cubic Ba2NdPaO6 in Fm-3m was studied in DFT-HSE06, where its largest spin moment on one atom equals 2.876 μB. Within PBE+D3(BJ), monoclinic CuInF4 in C2/m (remark: doubtful; without LO-TO splitting) is found to have a highest zone-center phonon frequency of 420 cm-1. Within DFT-HSE06, an atomically thin sheet of ordered HfNCl0.75Br0.25 (remark: doubtful) is found to have an ionization energy of 6.87 eV. Within WC, rhombohedral Hf8C5 in R-3m is found to have a density of states within about 0.4 eV of the Fermi level of 0.399 states/eV per atom. Within DFT-r2SCAN, NbRe3S4Te4 in R3m is found to have a formation energy of -0.57 eV/atom. Hf2RuNi in P4/mmm was studied in PET-OMat-S (machine-learned potential), where its volume equals 16.6 Å³/atom. Within PBE+U, orthorhombic EuFe4Sn2 in Pnnm is found to have a net magnetic moment of 0.27 μB/atom. Within DFT (LDA), scheelite-type KO4I is found to have a volume of 15.6 Å³/atom. Measurements on it find a volume of 17.49 Å³/atom (diffraction). Within DFT-r2SCAN, LuAg2RuO4 in C2/m is found to have a net magnetic moment of 0.12 μB/atom. cubic Cu6FeGeS8 in F-43m was studied in SCAN, where its net magnetic moment equals 0.15 μB/atom. orthorhombic Na2ZnBr4 in Pnma (under biaxial strain of -2.25% in the (001) plane) was studied in DFT-r2SCAN, where its theoretical band gap equals 4.45 eV. tetragonal LaYLu2O6 in P4/mmm (under an applied pressure of 1.5 GPa) was studied in BLYP, where its theoretical smallest direct gap equals 1.279 eV. Within PBE+U, orthorhombic CsCrNb2O7 in Pmc21 is found to have a net magnetic moment of 0.27 μB/atom. cubic CdO (cadmium(II) oxide) in Fm-3m (under uniaxial strain of +0.8% in the [110] direction) was studied in DFT-PBE, where its density equals 7.777 g/cm³, its mean distance to the nearest neighbour equals 2.384 Å, its shortest distance from O to its first shell of neighbours equals 2.384 Å, its longest distance from O to its first shell of neighbours equals 2.398 Å and its mean transverse strain equals -0.271 %. Experiment gives unstrained CdO (rock-salt, Fm-3m) a density of 8.15 g/cm³. GeSi3O8 in Cmmm was studied in DFT-PBEsol, where its lowest optical phonon at the zone centre (negative if imaginary) equals 200.4 cm⁻¹, its mean electronic relative permittivity equals 3.670 and its long-wavelength refractive index (mean over directions) equals 1.916. tetragonal ordered Ba0.5Sr0.5TiO3 in P4/mmm (P4/mmm chemical order, 33% hetero-pairs) was studied in PET-OMat-S+D3(BJ) (machine-learned potential), where its energy relative to the Fm-3m order equals -6.842 meV/atom.